compound & space group & theory & remark & bulk modulus B$_0$ [GPa] & experiment \\
\hline
Ir$_2$RhY$_3$Zn$_3$ & P$\bar{6}$2m & DFT-PBEsol & - & 122 & - \\
SSb$_4$Se$_4$Te & C2/m & r2SCAN+D3(BJ) & - & 34 & - \\
AlAsSeZn & R3m & DFT-PBEsol & - & 68 & - \\
As$_3$Fr$_8$Pd$_4$Sb & Imm2 & PET-MAD-S 1.6 (machine-learned potential) & - & 22 & - \\
Al$_3$CuNb$_2$ & P6$_3$/mmc & PET-OMat-S (machine-learned potential) & - & 142 & - \\
La5IrGa2 & Pbam & DFT-PBEsol & - & 49 & - \\
Si8C2Sn5Ge & Amm2 & PET-OMAD-S (machine-learned potential) & - & 75 & - \\
HfSe$_6$Ti$_2$ & P$\bar{3}$1m & rVV10 & - & 37 & - \\
GeC & P42/mnm & DFT (r2SCAN) & doubtful & 174 & - \\
AgLaS$_2$SrTe & Cmcm & PET-OMat-S (machine-learned potential) & doubtful: the cell is unstable against strain in DFT & 32 & - \\
Mg$_3$Se$_4$Zn & I$\bar{4}$2m & PET-OMat-S (machine-learned potential) & - & 47 & - \\
Al2S3 & I41md & DFT-PBEsol & - & 31 & - \\
TiNiCo6 & Fm-3m & DFT-PBEsol & - & 220 & - \\
Ca$_4$MgSTe$_4$ & Immm & DFT-PBEsol & - & 45 & - \\
SrMg5O6 & C2/m & rigid-ion Morse (force field) & - & 135 & - \\
PtS$_6$Sn$_2$ & C2/m & MACE-MPA-0+D3(BJ) (machine-learned potential) & - & 49 & - \\
Ti2NiAl & I4/mmm & PET-OMat-S (machine-learned potential) & - & 127 & - \\
ScAl3Te6 & R3 & SevenNet-l3i5 (machine-learned potential) & - & 35 & - \\
Co$_4$Ni & I4/m & DFT-PBEsol & - & 240 & - \\
Sc2SiO5 & I41/amd & MACE-MPA-0 (machine-learned potential) & - & 156 & - \\
mercuric selenide & Cmc2$_1$ & vdW-DF2 & - & 33 & HgSe (zinc blende, F-43m): bulk modulus = 51.6 GPa (high-pressure elastic constant measurement) \\
AgGaMg$_2$S$_3$Se & Cm & SevenNet-l3i5 (machine-learned potential) & - & 53 & - \\
AlMo$_5$ & C2/m & SevenNet-0 (machine-learned potential) & - & 210 & - \\
HfNNb$_2$ & P4/nmm & DFT-PBEsol & - & 210 & - \\
CGe$_5$Si$_4$Sn$_2$ & R3 & GFN1-xTB (tight binding) & - & 75 & - \\
BaGa$_4$O$_7$ & Pmn2$_1$ & DFT-PBEsol & - & 34 & - \\
NbPt$_8$ & I4/mmm & DFT-PBEsol & - & 284 & - \\
Bi$_5$TeY$_6$ & C2/m & DFT-PBEsol & - & 61 & - \\
Li2BaAs2 & I4/mmm & PET-OMAD-S (machine-learned potential) & - & 38 & - \\
GeLa$_6$Se$_5$ & C2/m & PET-OMAD-S (machine-learned potential) & - & 72 & - \\
Fe$_3$Ni$_2$PdPt$_3$ & Cm & SevenNet-0 (machine-learned potential) & - & 195 & - \\
As$_4$In$_5$P & Imm2 & SevenNet-0 (machine-learned potential) & - & 44 & - \\